Formula & Symmetry & Case & Method & Remark & Result & experiment \\
\hline
monoclinic Hg$_2$SeS & No. 12 & - & rVV10 & doubtful: it includes the strain energy of another functional's geometry & formation energy from the elements -0.06 eV atom⁻¹ & - \\
wurtzite CdS & P63mc & - & r²SCAN & without LO-TO splitting & ω$_{max}$(Γ) 295 1/cm & CdS (F-43m): highest zone-centre phonon = 246 cm⁻¹ (film, 4.1 nm, 100 K, in situ resonant Raman) \\
monoclinic ScLu$_2$AlO$_6$ & No. 12 & - & SG4 & without LO-TO splitting & ω$_{max}$(Γ) 723 1/cm & - \\
GaScIn2N4 & I4/mmm & at 8 GPa & r²SCAN & - & frequency of the lowest Γ-point optical mode (negative values denote imaginary frequencies) -106.3 1/cm & - \\